DFT results

We ran HSE06 on Sr$_{3}$I$_{6}$Br$_{2}$ (C2/m) and found that its calculated least direct gap is 3.05 eV, its density is 2.79 g/cm³ and its energy above competing phases is 20 meV/atom.
When NaPrTe2 (Fd-3m) is measured, the volume is 33.19 Å³/atom (diffraction). When NaPrTe$_{2}$ (sodium praseodymium telluride) (Fd-3m) is calculated with PBE, the volume is 34 Å³/atom.
When Fe3O3(AsO4) (R3m) is calculated with r2SCAN+U, the largest atomic moment is 3.86 μB, the magnetisation is 0.00 T and the lead of parallel spins over the best other order is -157 meV per magnetic atom.
We ran r2SCAN+D4 on Y$_{2}$Cu$_{2}$SeS$_{3}$ (P-1) and found that its net moment is 0.0 μB/atom.
When Os$_{2}$ZrSi (osmium zirconium silicide) (Fm-3m) is calculated with r2SCAN+rVV10, the energy of formation is -0.4 eV/atom.
In experiments on Ni2SiO4 (Fd-3m), the density is 5.35 g/cm³ (spinel, 298 K, X-ray). When Ni$_{2}$SiO$_{4}$ spinel is calculated with PBE, the density is 5.19 g/cm³, the energy above competing phases is 173 meV/atom and the cohesive energy is 5.29 eV/atom.
We ran r2SCAN on intermetallic Co$_{3}$Ni$_{4}$Cu (I4/mmm) and found that its largest atomic moment is 2.08 μB, its magnetisation is 1.14 T, its size of the spin polarisation at Fermi level is 63 % and its lead of parallel spins over the best other order is 92 meV per magnetic atom.
When LaO(OH) (P2$_{1}$) is calculated with r2SCAN, the net moment is 0.0 μB/atom.
When Sr3Mg9As8 (P-3m1) is calculated with r2SCAN, the net moment is 0.0 μB/atom.
When intermetallic U$_{2}$Pt$_{2}$Sn (P4/mbm) is calculated with r2SCAN, the net moment is 0.0 μB/atom.
When NaMn$_{4}$AsSe$_{3}$ (P4mm) is calculated with r2SCAN+rVV10, the largest atomic moment is 3.99 μB, the magnetisation is 0.00 T and the lead of parallel spins over the best other order is -435 meV per magnetic atom.
We ran r2SCAN on α-WO$_{3}$ (P4/ncc) and found that its net moment is 0.0 μB/atom.